ZnCr₆GeC₂ (space group P4/mmm)
functional: MACE-MPA-0 (machine-learned potential)
lowest optical phonon at the zone centre (negative if imaginary): 65.12 cm⁻¹

rock-salt RbCl (space group Fm-3m)
functional: PBEsol+D3(BJ)
volume: 33.1 Å³/atom
experiment: volume = 35.63 Å³/atom (diffraction)